Simulation summary

With HSE06 hybrid DFT, we obtain for Y3BiMo4N12 (space group C2) a calculated band gap of 2.2 eV.
Calculations on a (112̄0)-oriented surface of ZnO (zinc oxide) (space group R3m) (t_film = 9.7 Å) with HISS yield a calculated band gap of 3.7 eV. Experiment gives bulk ZnO (hexagonal) a band gap of 3.3 eV (4 K, direct).
With optB88-vdW, we obtain for a (100)-oriented surface of SrIrBN (space group P4/nmm) (t_film = 9.4 Å) a calculated band gap of 0.0 eV.
Calculations on a (101̄0)-oriented surface of ZrRh₃Ge₂ (space group P6₃/mmc) (t_film = 3.7 Å) with HSE06 hybrid DFT yield a calculated band gap of 0.0 eV.
Calculations on Cd₄SeS₃ (space group P4̄3m) with GLLB-SC yield a calculated band gap of 2.1 eV.
Calculations on the (001) surface of ScCo4Sn2Ge4 (space group I-42m) (4.1 Å film) with DFT (PBEsol) yield a calculated band gap of 0.0 eV.
With HSE06+D3(BJ), we obtain for a free-standing 2D crystal of Nb₂Se₃ (space group P3m1) (1 monolayer) a calculated band gap of 0.0 eV. In the lab, bulk Nb2Se3 (P21/m) shows a band gap of 0 eV (a metal, no gap).
Calculations on a (100)-oriented surface of LaHfNbN₃ (space group P2₁/m) (t_film = 16.7 Å) with DFT (PBEsol) yield a calculated band gap of 0.0 eV.
With revTPSS, we obtain for Pb₄Sn₄S₂TeSe₅ (space group Pm) a calculated band gap of 0.1 eV.
Calculations on LiSrAs (space group Pnma) with DFT (PBEsol) yield a calculated band gap of 1.0 eV.
With HSE06 hybrid DFT, we obtain for a (100)-oriented surface of EuCoO₃ perovskite (t_film = 10.6 Å) (remark: doubtful) a calculated band gap of 2.1 eV.
With HSE06 hybrid DFT, we obtain for Zr5C4N (space group Immm) a calculated band gap of 0.0 eV.
With HSE06 hybrid DFT, we obtain for Y₃Ru₂In (space group P4/mmm) a calculated band gap of 0.0 eV.
With sX-LDA, we obtain for the (100) surface of AgIBr2 (space group C2/m) (3.7 Å film) a calculated band gap of 1.7 eV.
With HISS, we obtain for a (110)-oriented surface of elpasolite K₂NaCrF₆ (t_film = 11.7 Å) a calculated band gap of 6.5 eV.
Calculations on TiNbNi (space group Ima2) with r2SCAN+rVV10 yield a calculated band gap of 0.0 eV.
With HSE06 hybrid DFT, we obtain for Hg₂SnGeP₄ (space group I4̄) a calculated band gap of 0.6 eV.
Calculations on a slab cut parallel to the (100) plane of InP (indium phosphide) (approximately 14 Å thick) with HSE06 hybrid DFT yield a calculated band gap of 1.8 eV.
Calculations on Ba₂SiS₅ (space group Cm) with r2SCAN50 yield a calculated band gap of 5.0 eV.
With r2SCAN meta-GGA, we obtain for Ta₂CuPtPd₁₂ (space group I4/mmm) a calculated band gap of 0.0 eV.
With WC, we obtain for the (010) surface of Ga (space group Cmcm) (4.0 Å film) a calculated band gap of 0.0 eV. As measured, bulk Ga (Cmce) has a band gap of 0 eV (a metal, no gap).
Calculations on a slab cut parallel to the (001) plane of TaPt₂ (approximately 8 Å in thickness, {11-20}-oriented with respect to the parent hexagonal axes) with PBEsol+D3(BJ)-ATM yield a calculated band gap of 0.0 eV.
Calculations on MgPtCuIn (space group F4̄3m) with r2SCAN+SOC yield a calculated band gap of 0.0 eV.
With vdW-DF-cx, we obtain for a (101)-oriented surface of ZrTa₂Al₄ (space group I4/mmm) (t_film = 12.6 Å) a calculated band gap of 0.0 eV.
Calculations on a (101̄0)-oriented surface of NbIrIn (space group P6̄2m) (t_film = 20.0 Å) with r2SCAN meta-GGA yield a calculated band gap of 0.0 eV.
With rev-vdW-DF2, we obtain for W₃Se₂ (space group I4/mmm) a calculated band gap of 0.0 eV.
With r2SCAN meta-GGA, we obtain for Ga₆PSb₄As (space group C2) a calculated band gap of 0.4 eV.
With r2SCAN meta-GGA, we obtain for a (010)-oriented surface of InGa₂Sb₃ (space group Cmc2₁) (t_film = 11.4 Å) a calculated band gap of 0.5 eV.
Calculations on BaPd₄Ge₄ (space group I4/m) with HSE06 hybrid DFT yield a calculated band gap of 0.0 eV.
With HSEsol, we obtain for a (010)-oriented surface of Ti₄Ni₂P₃ (space group Amm2) (t_film = 5.4 Å) a calculated band gap of 0.0 eV.
Calculations on MgZrO₃ (magnesium zirconate) (space group R3̄) with HISS yield a calculated band gap of 7.2 eV.
With OFR2, we obtain for Hf2TiVMo8 (space group P-4m2) a calculated band gap of 0.0 eV.